Computed values

* TaW [P2/m], +1% uniaxial strain along [100]: r2SCAN calculated band-gap energy 0.00 eV
* Ba2Ag2CSe [P-6m2]: PBEsol calculated band-gap energy 0.00 eV
* In2PAs [P-4m2], +3% biaxial strain in the (001) plane: revPBE calculated band-gap energy 0.00 eV
* α-AlH3, (0001)-plane biaxial strain: -2.4%: GW (G0W0@PBE) calculated band-gap energy 4.38 eV [lab value: unstrained AlH3 (R-3c): optical gap = 3.72 eV (powder, UV-vis diffuse reflectance absorption edge)]
* TiZrO4 [Pmmn], in the unit cell of HfZrO4: GW (G0W0@PBEsol) calculated band-gap energy 3.41 eV [lab value: unstrained TiZrO4 (alloy, Pbcn): band gap = 3.65 eV (diffuse reflectance at room temperature)]
* Cu2GeO2 [C2/c]: PBE calculated band-gap energy 0.97 eV
* Ca2CoAg [P4/mmm], +2% biaxial strain in the (001) plane, other dimensions held: PBEsol calculated band-gap energy 0.00 eV
* GaAlN2 [P3m1], in the unit cell of InAlN2: PBE0 calculated band-gap energy 3.52 eV
* ScAlSiO [R-3m]: HSE06 calculated band-gap energy 0.00 eV
* Ti2Sn2WSe10, two-dimensional (2D) nanosheet: HSE06 calculated band-gap energy 0.00 eV
* Ga2PSb [P3m1], ε_biax = +2% in the (0001) plane, all other strains zero: PBE+D3 calculated band-gap energy 0.00 eV
* Ti2SSe3 [P3m1], in the unit cell of Mo2SSe3: optB88-vdW (remark: doubtful: so small a gap may close between the k-points) calculated band-gap energy 0.05 eV
* WSSe [P-3m1], (0001)-plane biaxial strain: -2.4%: PBE+D3(BJ) calculated band-gap energy 0.77 eV [lab value: WSSe (P3m1): optical gap = 1.89 eV (film, 1 layer, 4 K, reflectance contrast and photoluminescence)]
* Ca3WO6 [R-3]: HSE03 calculated band-gap energy 4.41 eV [lab value: Ca3WO6 (P21/c): band gap = 3.6 eV (powder, diffuse reflectance)]
* Li3Bi [P63/mmc]: MS2 calculated band-gap energy 0.35 eV [lab value: Li3Bi (Fm-3m): band gap = 0.7 eV (thermal gap)]
* SnSi7 [P-43m]: HSE06@PBE calculated band-gap energy 0.73 eV